TaNbO5 (space group Cm), -2.25% biaxial strain in the (001) plane by PBE -> hole effective mass (harmonic mean over directions) 1.331 m₀, strain-induced change in total energy 9.640 meV atom⁻¹, average in-plane stress (tensile positive) -3.574 GPa
YSc2In2N5 (space group R3m, rhombohedral), uniaxial strain ∥ [11-20]: +1.5%, transverse dimensions constant by PBE -> hole effective mass (harmonic mean over directions) 0.421 m₀
Hf3TiO8 (space group Immm) by PBE -> hole effective mass (harmonic mean over directions) 1.946 m₀
ScGa3O6 (space group Cm, monoclinic) by mBJ (remark: doubtful) -> hole effective mass (harmonic mean over directions) 1.496 m₀
Ge3HfO8 (space group Immm, orthorhombic), +1.5% uniaxial deformation along [010] by GLLB-SC -> hole effective mass (harmonic mean over directions) 3.139 m₀
selenious anhydride (space group Pmc2_1, orthorhombic), +1% biaxial strain parallel to (001) by PBE+D3(BJ) -> hole effective mass (harmonic mean over directions) 2.533 m₀, strain-induced change in total energy 0.537 meV atom⁻¹, average in-plane stress (tensile positive) 0.678 GPa
carbon (space group Fd-3m, cubic), -1% biaxial strain parallel to (001) by PBEsol -> hole effective mass (harmonic mean over directions) 0.337 m₀, strain-induced change in total energy 4.333 meV atom⁻¹, average in-plane stress (tensile positive) -12.17 GPa [observed: C (diamond, Fd-3m): hole mass 1.1 m_e (single crystal, effective mass from Hall data, natural p-type, Hall measurements)]
NaMnBi (space group P4/nmm) by r²SCAN -> hole effective mass (harmonic mean over directions) 0.254 m₀, max. atomic spin moment m_s 4.192 μ_B [observed: ordered moment 4.5 μB (powder, for Mn, 16 K, neutron diffraction)]
Sn3Si5 (space group Pm) by r²SCAN (remark: doubtful: the gap is so narrow that the bands may be inverted) -> hole effective mass (harmonic mean over directions) 0.125 m₀
BiGaO3 (space group I4/mcm, tetragonal) by PBEsol (remark: doubtful) -> hole effective mass (harmonic mean over directions) 1.492 m₀
phenacite-type trigermanium tetranitride by PBEsol (remark: doubtful) -> hole effective mass (harmonic mean over directions) 5.657 m₀
HfSnS4 (space group P-3m1, trigonal), under 2 GPa by PBEsol -> hole effective mass (harmonic mean over directions) 0.548 m₀
HfWO5 (space group Pmn2_1, orthorhombic), -1.5% uniaxial deformation along [100] by PBEsol (remark: doubtful) -> hole effective mass (harmonic mean over directions) 1.299 m₀
14H-carborundum, -1.5% biaxial strain parallel to (10-10) by PBE -> hole effective mass (harmonic mean over directions) 0.702 m₀, average in-plane stress (tensile positive) -8.422 GPa [observed: unstrained SiC (6H, P63mc): hole mass 1 m_e]
TaNO (space group C2/m, monoclinic) by PBEsol (remark: doubtful) -> hole effective mass (harmonic mean over directions) 1.066 m₀
ordered Mg0.25Zn0.75O (space group Pmm2, orthorhombic), -1.6% uniaxial deformation along [100] by PBE+U (remark: doubtful) -> hole effective mass (harmonic mean over directions) 0.735 m₀